DFT results

Compound	Space group	System	Theory	Remark	Result	measured
Mg$_{2}$Sn$_{2}$S$_{3}$Se	No. 6	-	LDA	-	conduction-band effective mass 0.30 m₀	-
SnSiSSe$_{3}$	-	atomically thin sheet	PBEsol	doubtful	vacuum work function 5.49 eV	-
TaWO$_{4}$	No. 119	-	r²SCAN	-	E$_{form}$ -2.35 eV per atom	-
ordered GeS$_{0.5}$Se$_{0.5}$	-	atomically thin sheet	WC	-	lowest optical phonon frequency at Γ (imaginary shown as negative) -95.02 1/cm	-
indium monosulfide (InS)	-	atomically thin sheet, uniaxial strain of +1.5% in the sheet plane, transverse to the shortest primitive vector	r²SCAN	-	electron affinity 4.59 eV	-
ordered InSb$_{0.5}$As$_{0.5}$	No. 115	P-4m2-ordered, unlike-pair fraction 33%	PBE	-	calculated band gap E$_{g}$ 0.00 eV	InSb0.5As0.5 (alloy, zinc blende, F-43m): band gap = 0.11 eV (film, 5 K, magneto-infrared transmission)
Co2PtNi	Pmmm	-	LDA	-	volume per atom 11.4 A^3/atom	-
GaAl$_{5}$N$_{6}$	No. 156	-	HSE06	-	calculated smallest direct gap 4.824 eV	-
HfTi$_{3}$Si$_{3}$Ge	No. 6	biaxially strained by +1.2% in the (010) plane	PBE	-	DOS near E$_{F}$ (about ±0.2 eV) 0.328 states/eV per atom; E$_{strain}$ 3.401 meV/atom; average of the two in-plane principal stresses (tension taken as positive) 2.889 GPa	-
In2O3	P-3m1	-	PBE	-	volume per atom 13.1 A^3/atom	In2O3 (R-3c): volume = 12.61 Å³/atom (diffraction)
manganese telluride (MnTe)	No. 194	-	LDA	-	average electron speed at the Fermi level 3.330 10⁵ m/s; maximum atom-resolved spin moment 4.182 Bohr magnetons	ordered moment = 5 μB (NiAs type, for Mn)
PbGeAs$_{2}$	No. 160	-	revTPSS	-	calculated band gap E$_{g}$ 0.00 eV	-
selenium (Se)	No. 154	under 4.5 GPa pressure	PBEsol	-	K$_{0}$ 63 GPa	Se (hexagonal, P3121) at ambient pressure: bulk modulus = 7.9 GPa (piston displacement)
ordered AlTe$_{0.5}$S$_{0.5}$	No. 69	-	LDA	-	volume per atom 23.4 A^3/atom	-
ordered Mg$_{0.5}$Zn$_{0.5}$O	No. 59	-	PBE	-	conduction-band effective mass 0.25 m₀	-
GeSi3	P3m1	+1.6% uniaxial strain along [0001]	r²SCAN	-	E$_{strain}$ 3.339 meV/atom; uniaxial tensile stress (negative in compression) 3.227 GPa	-
PbBe$_{2}$Ge$_{2}$	No. 129	-	PET-MAD-S 1.6 (machine-learned potential)	-	E$_{form}$ 0.31 eV per atom	-
VSnS$_{2}$Se$_{2}$	No. 156	biaxially strained by +1.6% in the (0001) plane	LDA	-	DOS near E$_{F}$ (about ±0.2 eV) 0.473 states/eV per atom; spin polarisation near the Fermi level 76.23 %; maximum atom-resolved spin moment 1.142 Bohr magnetons; E$_{strain}$ 4.309 meV/atom; average of the two in-plane principal stresses (tension taken as positive) 1.912 GPa	-
cubic perovskite BaGeO3	Pm-3m	started as Pm-3m	HSE06	-	calculated band gap E$_{g}$ 0.86 eV	-
TlVO3	R3m	on the lattice of TlNiO3	LDA	-	DOS near E$_{F}$ (about ±0.4 eV) 0.368 states/eV per atom	-
W$_{4}$CrN$_{5}$	No. 87	under 3 GPa pressure	PBE	-	DOS near E$_{F}$ (about ±0.2 eV) 0.285 states/eV per atom; spin polarisation near the Fermi level 22.12 %; maximum atom-resolved spin moment 3.121 Bohr magnetons	-
GeSi3O8	C2/m	+1% biaxial strain in the (100) plane, other dimensions held	PBE	doubtful	E$_{strain}$ 3.123 meV/atom	-
ordered InSe$_{0.5}$S$_{0.5}$	No. 187	-	PBE+D3	-	lowest optical phonon frequency at Γ (imaginary shown as negative) 17.27 1/cm	-
tin dioxide (SnO$_{2}$)	-	atomically thin sheet	HSEsol	-	ionization potential (IP) 9.71 eV	-